First-principles data

CdZn2S3 (space group P3m1), +0.8% biaxial strain in the (0001) plane
functional: PET-OMat-S (machine-learned potential)
volume per atom: 22.4 Å³/atom

Si<sub>2</sub>GeO<sub>6</sub> (space group C222), +3% biaxial strain parallel to (001), zero out-of-plane strain
functional: rigid-ion Morse (force field)
strain energy per atom: 21.60 meV atom⁻¹
average of the two in-plane principal stresses (tension taken as positive): 7.378 GPa

Ni<sub>2</sub>GeSi (space group P2<sub>1</sub>/m), (100) plane strained biaxially by +0.8%
functional: r2SCAN meta-GGA
density of states within about 0.2 eV of the Fermi energy: 0.278 states/eV per atom

hollandite KIr<sub>4</sub>O<sub>8</sub> (space group I4/m), +2% [001] uniaxial strain
functional: DFT (PBE)
volume per atom: 12.7 Å³/atom
expt.: unstrained KIr4O8 (I4/m): volume 12.23 Å³/atom (110 K, diffraction)